Calculated properties

With r²SCAN, we obtain for NaLaS4 (P4/nbm) a cell volume per atom of 22.7 Å^3/atom. With r²SCAN, we obtain for LiZnPS4 (I-4) a cell volume per atom of 21.4 Å^3/atom. In experiments on it, the volume is 20.96 Å³/atom (diffraction). Calculations on Tl2Hg2CdTe4 (C2/c) with r2SCAN+rVV10 yield a cell volume per atom of 32.4 Å^3/atom. Calculations on TlCdSbTe3 (Cc) with r2SCAN+rVV10 yield a cell volume per atom of 32.6 Å^3/atom. Calculations on K2TlVS4 (I-42m) with r²SCAN yield a cell volume per atom of 27.6 Å^3/atom. With r2SCAN+rVV10, we obtain for Bi4O4TeCl (Cmmm) a cell volume per atom of 19.6 Å^3/atom. Calculations on Cs2NiF5 (P4/mmm) with r2SCAN+U yield a cell volume per atom of 20.9 Å^3/atom. Calculations on Lu2YMg3 (P4/mmm) with r²SCAN yield a cell volume per atom of 26.4 Å^3/atom. With PBE, we obtain for Zr4Os3Cl2 (I4/mmm) a cell volume per atom of 20.3 Å^3/atom. With r²SCAN, we obtain for RbCuBr3 (Pbcn) a cell volume per atom of 30.5 Å^3/atom. Calculations on Mn3Co4Rh2Ge3 (P-3m1) with r²SCAN yield a cell volume per atom of 12.4 Å^3/atom. With PBE, we obtain for WSe2 (R3m) a cell volume per atom of 24.6 Å^3/atom. In experiments on WSe2 (P63/mmc), the volume is 20.15 Å³/atom (diffraction). With r2SCAN+rVV10, we obtain for Sc2ZrAs2Se2 (P2_1/m) a cell volume per atom of 23.0 Å^3/atom. With PBE, we obtain for MnFeCo4Si2 (P4/mmm) a cell volume per atom of 11.2 Å^3/atom. Calculations on La2NiScO6 (P2_1/c) with r2SCAN+U yield a cell volume per atom of 12.4 Å^3/atom. With r²SCAN, we obtain for LaNiGeH (Cc) a cell volume per atom of 16.3 Å^3/atom. With r²SCAN, we obtain for NaW2O6 (P4/mmm) a cell volume per atom of 12.5 Å^3/atom. With r²SCAN, we obtain for K2Li4S3 (I4/mmm) a cell volume per atom of 19.4 Å^3/atom. Calculations on LiEuSb (P6_3/mmc) with r²SCAN yield a cell volume per atom of 26.4 Å^3/atom. With r2SCAN+D4, we obtain for ZrSeS (P3m1) a cell volume per atom of 24.6 Å^3/atom. With r2SCANh, we obtain for MgTiO2 (P63/mmc) a cell volume per atom of 9.3 Å^3/atom. Calculations on KYCu2As2 (P-3m1) with r²SCAN yield a cell volume per atom of 21.7 Å^3/atom. Calculations on Ba2PbI6 (P-62m) with r2SCAN+rVV10 yield a cell volume per atom of 39.1 Å^3/atom. Calculations on Cs2PoO3 (P321) with r²SCAN yield a cell volume per atom of 27.0 Å^3/atom.